First-principles data

- GaAlO3 (space group I4/mcm): LDA ΔH_f -2.32 eV atom⁻¹
- TiVSi2 (space group Pmmm): PBEsol ΔH_f -0.49 eV atom⁻¹
- BaMnGa4O8 (space group Imm2): PBE+U ΔH_f -2.37 eV atom⁻¹
- TaNb3P4 (space group Cc), Cc order with 50% unlike pairs: PBE ΔH_f -1.02 eV atom⁻¹
- CuInO2 (space group P4mm): PBE ΔH_f -0.69 eV atom⁻¹
- Pb3ZrTi2O9 (space group Pm): rSCAN (remark: doubtful: it includes the strain energy of another functional's geometry) ΔH_f -2.66 eV atom⁻¹
- CeOTe (space group F-43m): SevenNet-0 (machine-learned potential) ΔH_f -1.31 eV atom⁻¹
- rutile GeO2 (space group P42/mnm): r²SCAN (remark: doubtful: it includes the strain energy of another functional's geometry) ΔH_f -1.82 eV atom⁻¹; vs measured: formation enthalpy -580.1 kJ/mol (298.15 K)
- MoC2 (space group P6222): r²SCAN ΔH_f 1.25 eV atom⁻¹
- RbCuO (space group I4/mmm), started as I4/mmm: SCAN (remark: doubtful: it includes the strain energy of another functional's geometry) ΔH_f -1.10 eV atom⁻¹
- Mo2TiCrN4 (space group P2/m): r²SCAN ΔH_f -0.81 eV atom⁻¹
- WMoBi2I2 (space group P-6m2): rev-vdW-DF2 ΔH_f 0.41 eV atom⁻¹
- WS3 (space group Pm-3m): PBEsol ΔH_f -0.05 eV atom⁻¹
- In4P3As (space group Cm): PBEsol ΔH_f -0.20 eV atom⁻¹
- CoNiB (space group Fmmm): SevenNet-0 (machine-learned potential) ΔH_f -0.29 eV atom⁻¹
- CsW2Se6 (space group Fd-3m): LAK (remark: doubtful: it includes the strain energy of another functional's geometry) ΔH_f -0.22 eV atom⁻¹
- TlAlH4 (space group I4/mcm): PBEsol ΔH_f 0.05 eV atom⁻¹
- Ba2InTaO6 (space group P4/mmm): r²SCAN ΔH_f -2.91 eV atom⁻¹
- Ti2Ni2AlP (space group R3m): PET-OMat-S+D3(BJ) (machine-learned potential) ΔH_f -0.68 eV atom⁻¹
- Mn2Ni2W2O9 (space group P-3c1): PBE+U ΔH_f -1.76 eV atom⁻¹
- Ga5Al3Se8 (space group P3m1): PET-OMAD-S+D3(BJ) (machine-learned potential) ΔH_f -0.55 eV atom⁻¹
- BaSr2Sn3O9 (space group P4/mmm): r2SCAN+rVV10 (remark: doubtful: it includes the strain energy of another functional's geometry) ΔH_f -2.57 eV atom⁻¹
- SrLa2FeO6 (space group R-3): rSCAN (remark: doubtful: it includes the strain energy of another functional's geometry) ΔH_f -2.78 eV atom⁻¹
- Sc5AlN6 (space group C2/m): PBE ΔH_f -1.73 eV atom⁻¹
- LuSc6AlN8 (space group Pmm2): PBE ΔH_f -1.76 eV atom⁻¹
- ZrTaC2 (space group P2/m): LDA ΔH_f -0.88 eV atom⁻¹
- Mg4SSeTe2 (space group P3m1): MACE-MPA-0 (machine-learned potential) ΔH_f -1.09 eV atom⁻¹
- Mo3SnS8 (space group P-6m2): rev-vdW-DF2 ΔH_f -0.75 eV atom⁻¹
- HfTaMoC3 (space group C2/c): PBE ΔH_f -0.53 eV atom⁻¹
- W4NS (space group I-4m2): PBE ΔH_f 0.45 eV atom⁻¹
- V2Te3 (space group R-3): MACE-MPA-0 (machine-learned potential) ΔH_f -0.33 eV atom⁻¹
- ZrTiN2 (space group C2/m): LDA ΔH_f -2.35 eV atom⁻¹